TM run on IrPtCu2Al2 (Fmm2) (remark: doubtful: it includes the strain energy of another functional's geometry) finished: formation enthalpy = -0.09 eV per atom
DFT-r2SCAN run on Ga₂Te₃ (P6₁) finished: formation enthalpy = -0.39 eV per atom; vs observed: Ga2Te3 (F-43m): formation enthalpy -0.40006 eV/atom (298 K, calorimetry)
DFT-HSE06 run on RbCuSe (P63/mmc) (remark: doubtful: it includes the strain energy of another functional's geometry) finished: formation enthalpy = -0.81 eV per atom
DFT-PBEsol run on Pb₂HgZnS₄ (R3m) finished: formation enthalpy = -0.35 eV per atom
MACE-MPA-0 (machine-learned potential) run on SrRh₂Se₆ (P3̄1m) finished: formation enthalpy = -0.59 eV per atom
DFT-PBEsol run on Sr₃HfTiO₇ (I4mm) finished: formation enthalpy = -3.27 eV per atom
DFT-PBEsol run on IrAg (Pm3̄m) finished: formation enthalpy = 0.80 eV per atom
PET-MAD-S 1.6 (machine-learned potential) run on TiAg3 (P4/nmm) finished: formation enthalpy = -0.04 eV per atom
DFT-PBEsol run on Ti₂SiGe (C2/m) finished: formation enthalpy = -0.58 eV per atom
BLYP run on Ca2Ag2ZrSe4S (Cm) (remark: doubtful: it includes the strain energy of another functional's geometry) finished: formation enthalpy = -1.30 eV per atom
DFT-r2SCAN run on IrTi₇ (P2/m) finished: formation enthalpy = -0.24 eV per atom
PET-OMAD-S (machine-learned potential) run on Ti₃S₄Se₂ (P3m1) (remark: doubtful: it includes the strain energy of another functional's geometry) finished: formation enthalpy = -1.14 eV per atom
DFT-PBEsol run on Pt₄Ag₃Sn (I4/mmm) finished: formation enthalpy = -0.15 eV per atom
MS1 run on BaAg₂SnSe₄ (P4̄2c) (remark: doubtful: it includes the strain energy of another functional's geometry) finished: formation enthalpy = -0.62 eV per atom
SCAN run on K₂ZnCl₂Br₂ (I4/mmm) finished: formation enthalpy = -1.76 eV per atom
DFT-PBEsol run on Ti₃MoCo₄ (R3̄m) finished: formation enthalpy = -0.25 eV per atom
DFT-r2SCAN run on SrMgPd₂Si₂ (P3̄m1) finished: formation enthalpy = -0.70 eV per atom
vdW-DF3-opt2 run on Cs4RbKAs2 (P-6m2) (remark: doubtful: it includes the strain energy of another functional's geometry) finished: formation enthalpy = -0.37 eV per atom
DFT-PBEsol run on TiTaCo₃Cu (R3m) finished: formation enthalpy = -0.19 eV per atom
MACE-MPA-0 (machine-learned potential) run on Ti₅Rh₃ (P4/mmm) finished: formation enthalpy = -0.67 eV per atom
DFT-HSE06 run on CsTlCu₂I₄ (I222) finished: formation enthalpy = -0.81 eV per atom
WC run on Mg2PdAl (P4/mmm) (remark: doubtful: it includes the strain energy of another functional's geometry) finished: formation enthalpy = -0.38 eV per atom
PET-OMat-S (machine-learned potential) run on Ta₂MnOs (P4/mmm) finished: formation enthalpy = -0.30 eV per atom
DFT-r2SCAN run on Ni₉GaGe₂ (I4/mmm), I4/mmm configuration, 56% heteroatomic pairs finished: formation enthalpy = -0.27 eV per atom
DFT-r2SCAN run on CaCoIn₂ (Cmcm) finished: formation enthalpy = -0.19 eV per atom
DFT-r2SCAN run on HfTa₂Se₄ (C2/m) (remark: doubtful: it includes the strain energy of another functional's geometry) finished: formation enthalpy = -0.98 eV per atom
rev-vdW-DF2 run on Zr₆AuBi₂ (P6̄2m) (remark: doubtful: it includes the strain energy of another functional's geometry) finished: formation enthalpy = -0.41 eV per atom
MACE-MPA-0 (machine-learned potential) run on Ir₆InAl (P4/mmm) finished: formation enthalpy = -0.12 eV per atom
DFT-HSE06 run on InSb (Cmcm) (remark: doubtful: it includes the strain energy of another functional's geometry) finished: formation enthalpy = -0.04 eV per atom; vs observed: InSb (F-43m): formation enthalpy -30.5 kJ/mol
SevenNet-l3i5 (machine-learned potential) run on MnCN₂ (R3̄m) finished: formation enthalpy = -0.08 eV per atom
DFT-PBEsol run on NiRuGe2 (P21/m) finished: formation enthalpy = -0.21 eV per atom
MACE-MPA-0 (machine-learned potential) run on Tl₂Ag₂SeS (Ima2) finished: formation enthalpy = -0.23 eV per atom